Crystal & Symmetry & Method & Compression modulus [GPa] & observed \\
\hline
chalcopyrite CuGaS2 & I-42d & r²SCAN+rVV10 & 89 & bulk modulus 96 GPa \\
galena (PbS) & - & r²SCAN0 & 61 & bulk modulus 62 GPa (298 K, adiabatic) \\